{"compound": "NbPtS2Se2", "space_group": "P2/m, #10", "method": "PBE+D3(BJ)", "mean distance from the Nb site to its 6 nearest neighbours [Å]": 2.515}
{"compound": "FeCoNi2B2", "space_group": "Fmm2, #42", "system": "+0.75% shear deformation between [100] and [010]", "method": "DFT (LDA)", "magnetic moment [μB per atom]": 0.6}
{"compound": "Sc6Lu2CN", "space_group": "Fm-3m, #225", "method": "PET-OMat-S (machine-learned potential)", "bulk modulus [GPa]": 78}
{"compound": "Cs2InTlH6", "space_group": "Fm-3m, #225", "method": "DFT-PBEsol", "volume [Å³ per atom]": 18}
{"compound": "LiTlCrF6", "space_group": "P-3, #147", "method": "PBE+U", "formation energy [eV per atom]": -2.7}
{"compound": "B3As2Sb", "space_group": "P3m1, #156", "system": "ε_[0001] = -1.6%, uniaxial", "method": "MACE-MPA-0 (machine-learned potential)", "energy relative to the unstrained cell [meV/atom]": 2.735, "uniaxial stress, positive in tension [GPa]": -3.560}
{"compound": "4H-Ge", "space_group": "P6_3/mmc, #194", "system": "-4.5% (0001) biaxial strain", "method": "GFN1-xTB (tight binding)", "remark": "without LO-TO splitting", "highest zone-center phonon [cm⁻¹]": 258, "lab value": "unstrained Ge (diamond, Fd-3m): highest zone-centre phonon = 300.6 cm⁻¹ (Raman)"}
{"compound": "MgHgTe2", "space_group": "P3m1", "method": "r²SCAN+D4", "shear modulus (Hill average) [GPa]": 13.05, "Young's modulus (Hill average) [GPa]": 35.31, "elastic constant C11 [GPa]": 59.45, "elastic constant C12 [GPa]": 34.60, "elastic constant C13 [GPa]": 26.24}
{"compound": "ZrO2", "space_group": "Pca21", "system": "+2.4% uniaxial strain along [001]", "method": "rigid-ion Morse (force field)", "energy relative to the unstrained cell [meV/atom]": 8.664, "uniaxial stress, positive in tension [GPa]": 10.17}
{"compound": "GeSiO4", "space_group": "Cmmm", "system": "-1% biaxial strain in the (100) plane", "method": "DFT-PBE", "lowest optical phonon at the zone centre (negative if imaginary) [cm⁻¹]": 179.8, "mean electronic relative permittivity": 3.873}
{"compound": "Ga6P3As2Sb", "space_group": "Cm, #8", "method": "MACE-MPA-0+D3(BJ) (machine-learned potential)", "remark": "without LO-TO splitting", "highest zone-center phonon [cm⁻¹]": 355}
{"compound": "HfTaN2", "space_group": "P-6m2", "system": "+1.5% uniaxial strain along [0001]", "method": "DFT-PBEsol", "calculated band gap [eV]": 0.0}
{"compound": "SnGeSi2O8", "space_group": "P3m1", "method": "DFT-PBEsol", "remark": "doubtful", "hole mass (harmonic mean over directions) [m_e]": 1.998}
{"compound": "B3P2N", "space_group": "Cmc2_1, #36", "method": "DFT-r2SCAN", "remark": "doubtful", "electron effective mass [electron masses]": 0.40}
{"compound": "AlTaO4", "space_group": "P-4m2, #115", "method": "DFT-r2SCAN", "remark": "doubtful: it includes the strain energy of another functional's geometry", "formation energy [eV per atom]": -3.0}
{"compound": "K5AgS3", "space_group": "P-62m, #189", "method": "r²SCAN+rVV10", "formation energy [eV per atom]": -1.0}
{"compound": "BiAlO3", "space_group": "R3m", "system": "at 2.5 GPa", "method": "DFT-PBEsol", "lattice constant a [Å]": 5.327, "lattice constant c [Å]": 6.654, "density [g/cm³]": 8.652, "mean distance to the nearest neighbour [Å]": 1.941, "shortest distance from Bi to its first shell of neighbours [Å]": 2.283, "longest distance from Bi to its first shell of neighbours [Å]": 2.283, "lab value": "BiAlO3 (perovskite, R3c) at ambient pressure: density = 8.201 g/cm³ (from unit-cell volume)"}
{"compound": "CdHgSeTe", "space_group": "R3m", "method": "PET-MAD-S 1.6 (machine-learned potential)", "remark": "without LO-TO splitting", "highest zone-center phonon [cm⁻¹]": 157}
{"compound": "B2 AgMg", "space_group": "Pm-3m, #221", "method": "PET-OMAD-S (machine-learned potential)", "volume [Å³ per atom]": 18, "lab value": "volume = 16.85 Å³/atom (diffraction)"}
{"compound": "AgIn", "space_group": "R-3m, #166", "system": "+3% (0001) biaxial strain", "method": "r²SCAN+rVV10", "remark": "doubtful", "mean Fermi velocity [10⁵ m/s]": 11.98}
{"compound": "Hg7S6Se", "space_group": "R3m", "method": "DFT (LDA)", "formation energy [eV per atom]": -0.3}
{"compound": "Sn3GeO8", "space_group": "Pmmm", "method": "WC", "remark": "doubtful: it includes the strain energy of another functional's geometry", "energy relative to the Immm order [meV/atom]": 20.02}
{"compound": "AlBN2", "space_group": "P-6m2, #187", "system": "pressurized to 2 GPa", "method": "LDA (VWN)", "electron effective mass [electron masses]": 0.67}
{"compound": "Li2CdPb", "space_group": "Fm-3m, #225", "method": "DFT (LDA)", "density of states within about 0.2 eV of the Fermi level [states/eV per atom]": 0.328}
{"compound": "Mg2SSe", "space_group": "P-4m2", "system": "-1% uniaxial strain along [110]", "method": "PBE0@PBE", "calculated band gap [eV]": 4.5}
{"compound": "Al4AsSb3", "space_group": "Amm2", "method": "PET-OMAD-S (machine-learned potential)", "formation energy [eV per atom]": -0.2}
{"compound": "Pb2LaNbO6", "space_group": "Pmm2, #25", "method": "PBE0@PBE", "calculated smallest direct gap [eV]": 3.772}
{"compound": "Al6P5N", "space_group": "P31m, #157", "system": "(0001)-plane biaxial strain: +2.4%, cell clamped out of plane", "method": "HSE06@PBE", "calculated band gap [eV]": 2.3}
{"compound": "Co5Pt2SiGe3", "space_group": "P-6m2, #187", "system": "pressurized to 6 GPa", "method": "DFT-PBE", "magnetic moment [μB per atom]": 0.3}
{"compound": "IrCuAl", "space_group": "Fmmm", "method": "SCAN", "remark": "doubtful: it relaxed to a cell whose proportions differ from the given one's by over 8%", "volume [Å³ per atom]": 13}
{"compound": "Co3ZnSi5", "space_group": "P3m1, #156", "method": "DFT-r2SCAN", "density of states within about 0.2 eV of the Fermi level [states/eV per atom]": 0.461}
{"compound": "ZrSn2STe4Se", "system": "two-dimensional (2D) nanosheet", "method": "DFT-PBEsol", "density of states within about 0.2 eV of the Fermi level [states/eV per atom]": 0.255}